Computed values

Pt3Sc, (111)-cut slab, ca. 9 Å thick by r2SCAN+rVV10 -> density of states within about 0.2 eV of the Fermi level 0.910 states/eV per atom
Fe2B [I4/mcm] by PBE -> density of states within about 0.2 eV of the Fermi level 0.695 states/eV per atom, spin polarisation near the Fermi level -17.44 %, largest spin moment on one atom 1.929 μB [experiment: ordered moment 1.9 μB (tetragonal CuAl2-type, for Fe)]
HfTa3 [Cmmm], (010) surface, 7.1 Å film by LDA -> density of states within about 0.2 eV of the Fermi level 1.570 states/eV per atom
(110) Zr5Te4 surface [I4/m], d_slab = 22.8 Å by PBEsol -> density of states within about 0.2 eV of the Fermi level 0.578 states/eV per atom
Al2Co [P-3m1] by AM05 -> density of states within about 0.2 eV of the Fermi level 0.636 states/eV per atom, mean Fermi velocity 4.433 10⁵ m/s, spin polarisation near the Fermi level -1.91 %, largest spin moment on one atom 0.373 μB
(110) Cu2TiZr surface [P4/mmm], d_slab = 8.9 Å by PBEsol -> density of states within about 0.2 eV of the Fermi level 1.200 states/eV per atom, largest spin moment on one atom 0.051 μB
(110) Al2RhRu surface [P4/mmm], d_slab = 8.4 Å by PBEsol -> density of states within about 0.2 eV of the Fermi level 0.641 states/eV per atom
(010) Mo2TiS4 surface [C2/m], d_slab = 6.3 Å by LDA -> density of states within about 0.2 eV of the Fermi level 0.840 states/eV per atom